Calculated properties

MACE-MPA-0 (machine-learned potential) gives La₂BiFeO₆ (space group R-3) a mean atomic volume of 15 Å³/atom. PET-OMat-S (machine-learned potential) gives ordered AlP₀.₅As₀.₅ (space group P3m1) (+0.5% strain applied along the [11-20] axis) a mean atomic volume of 22 Å³/atom. LDA gives Ti₃MoSi₈ (space group Amm2) a mean atomic volume of 14 Å³/atom. SCAN gives MgZnHfSnO₆ (space group R3) (-1.2% strain applied along the [0001] axis) a mean atomic volume of 11 Å³/atom. PBEsol predicts that Al₂S₃ (space group R-3c) has a mean atomic volume of 17 Å³/atom. MACE-MPA-0 (machine-learned potential) gives ordered Hf₀.₅Ti₀.₅Se₂ (space group R-3m) a mean atomic volume of 21 Å³/atom. PBEsol predicts that PtPdNi₂Ge₄ (space group Pm) has a mean atomic volume of 15 Å³/atom. PET-OMat-S (machine-learned potential) gives Sr2SiCO6 (space group R32) (+3% biaxial strain in the (0001) plane) a mean atomic volume of 16 Å³/atom. SevenNet-l3i5 (machine-learned potential) predicts that ordered Ca₃Sn₀.₅Ge₀.₅O (space group P4/mmm) ((001)-plane biaxial strain: +2.4%) has a mean atomic volume of 23 Å³/atom. PBE gives rhombohedral LaGaO₃ (space group R-3c) a mean atomic volume of 12 Å³/atom. As measured, it has a volume of 11.91 Å³/atom (diffraction). PET-OMat-S+D3(BJ) (machine-learned potential) gives SrPbZrTiO₆ (space group F-43m) ((001)-plane biaxial strain: +2.4%) a mean atomic volume of 14 Å³/atom. PET-OMat-S (machine-learned potential) gives L12 AgPt3 (space group Pm-3m) (-1.5% uniaxial strain along [001]) a mean atomic volume of 16 Å³/atom. Measurements on unstrained AgPt3 (Pm-3m) find a volume of 14.83 Å³/atom (diffraction). PBEsol gives MoSi₄C₅ (space group P3m1) (+1.6% strain applied along the [11-20] axis) a mean atomic volume of 11 Å³/atom. PBEsol gives ZrMoN₂ (space group P-6m2) ((0001)-plane biaxial strain: -0.5%) a mean atomic volume of 11 Å³/atom. MACE-MPA-0+D3(BJ) (machine-learned potential) gives SrTiO₃ (space group P4mm) a mean atomic volume of 12 Å³/atom. In the lab, SrTiO3 (Pm-3m) shows a volume of 11.85 Å³/atom (diffraction). PET-OMat-S (machine-learned potential) predicts that In2Ga3P5 (space group I-4m2) has a mean atomic volume of 23 Å³/atom.